| Formula | Symmetry | System | Method | Result | observed |
|---|---|---|---|---|---|
| rhombohedral ScZnAlO₄ | R3m | under uniaxial strain of -1.2% in the [0001] direction | DFT-LDA | theoretical smallest direct gap 3.619 eV | - |
| cubic Na₃Sb | Fm-3m | under uniaxial strain of -1% in the [001] direction | TPSS | volume 26.6 Å³ per atom | unstrained Na3Sb (P63/mmc): volume 29.48 Å³/atom (diffraction) |